Calculated properties

Crystal & Symmetry & Case & Theory & Remark & Result & measured \\
\hline
Sn3Ge8Si3 & Cm & +2.25% uniaxial strain along [001] & SevenNet-0 (machine-learned potential) & - & strain energy per atom 1.646 meV atom⁻¹; uniaxial tensile stress (negative in compression) 0.949 GPa & - \\
TlWRb2F6 & #225 & - & MACE-MPA-0 (machine-learned potential) & without LO-TO splitting & maximum zone-center phonon frequency (no LO-TO splitting) 480 cm-1 & - \\
Sn2LaNaO6 & #225 & - & DFT (LDA) & - & calculated minimum vertical band gap 2.082 eV & - \\
vacancy-ordered double perovskite Rb2TeCl6 & - & - & DFT (LDA) & - & cell volume per atom 26.5 Å³/atom & volume = 29.66 Å³/atom (diffraction) \\
NbHfN2 & #123 & - & PET-OMat-S (machine-learned potential) & - & formation energy per atom -1.37 eV/atom & - \\
Ge3C & P3m1 & - & rSCAN & doubtful: it includes the strain energy of another functional's geometry & formation energy per atom 0.55 eV/atom & - \\
TiZrHfS6 & #146 & - & PBE+D3(BJ) & - & hole effective mass (harmonic mean over directions) 0.530 m0 & - \\
ordered Sn2.5Ge1.5Pb & #8 & - & DFT-PBE & - & formation energy per atom 0.10 eV/atom & - \\
3R-WS2 & - & - & HSE06@PBE & - & calculated minimum vertical band gap 2.459 eV & smallest direct gap = 2.06 eV (3R, 77 K, A exciton transition energy, exciton binding not added) \\
CoRh & #187 & +1.5% biaxial strain in the (11-20) plane & DFT-PBEsol & - & a-axis length 2.643 Å; unit cell dimension c 4.203 Å; volumetric mass density 10.70 g/cc; mean nearest-neighbour (NN) spacing 2.590 Å; minimum first-shell coordination distance d_min of Rh 2.590 Å; distance from Rh to its farthest first-shell neighbor 2.643 Å & - \\
GaP & R-3m & - & WC & doubtful: it includes the strain energy of another functional's geometry & formation energy per atom -0.28 eV/atom & GaP (zincblende, F-43m): formation enthalpy = -100.4 kJ/mol (298.15 K) \\
CoVSe4 & Cmmm & at 5 GPa & DFT (LDA) & - & a-axis length 7.741 Å; lattice constant b 7.904 Å; unit cell dimension c 3.415 Å; volumetric mass density 6.766 g/cc; mean nearest-neighbour (NN) spacing 2.299 Å & - \\
Sb2S3 & - & sheet & DFT-PBEsol & - & electron effective mass 0.20 m0 & - \\
VHfO4 & #115 & - & DFT-PBEsol & - & volumetric mass density 8.139 g/cc; mean nearest-neighbour (NN) spacing 1.976 Å; a-axis length 3.443 Å; unit cell dimension c 5.049 Å; avg. NN distance at the V site (4 neighbors) 1.944 Å & - \\
CuBiO2 & R-3m & - & DFT-PBE & - & calculated E_gap 0.00 eV & - \\
TiLaSi2 & #31 & - & DFT-PBE & - & cell volume per atom 19.8 Å³/atom & - \\
TiYO3 & #221 & - & TPSS & - & cell volume per atom 11.6 Å³/atom & TiYO3 (Pnma): volume = 11.47 Å³/atom (127 K, diffraction) \\
zinc blende InP & - & -2% uniaxial strain along [111] & DFT-PBEsol & - & hole effective mass (harmonic mean over directions) 0.120 m0; strain energy per atom 3.432 meV atom⁻¹; uniaxial tensile stress (negative in compression) -2.134 GPa & unstrained InP (F-43m): hole mass = 0.64 m_e (density-of-states) \\
Ni2SmBaO5 & #123 & - & PBE+U & - & cell volume per atom 13.2 Å³/atom & - \\
chalcopyrite GaAgSe2 & #122 & - & DFT-r2SCAN & - & elastic stiffness constant C33 67.57 GPa; elastic stiffness constant C44 15.28 GPa; νH 0.380; longitudinal sound velocity vl (polycrystalline) 3.760 km s⁻¹; isotropic aggregate VS 1.657 km s⁻¹; Debye temperature derived from elastic moduli 190.5 K & C33 = 70.7 GPa (inelastic neutron scattering), C44 = 21.2 GPa (inelastic neutron scattering), Debye temperature = 156 K (chalcopyrite) \\
B2NP & #35 & at 2 GPa & MACE-MPA-0+D3(BJ) (machine-learned potential) & doubtful: it relaxed to a cell whose proportions differ from the given one's by over 8% & cell volume per atom 11.0 Å³/atom & - \\
cubic perovskite BaRuO3 & Pm-3m & +1% uniaxial strain along [111] & revPBE & - & spin polarization P close to the Fermi level -0.74 % & - \\
SnPtS4 & P2/m & - & PBE+D3(BJ) & - & electron effective mass 0.47 m0 & - \\
Al4ZnNiMn2 & #47 & -3% biaxial strain in the (001) plane & DFT-PBE & - & cell volume per atom 13.2 Å³/atom & - \\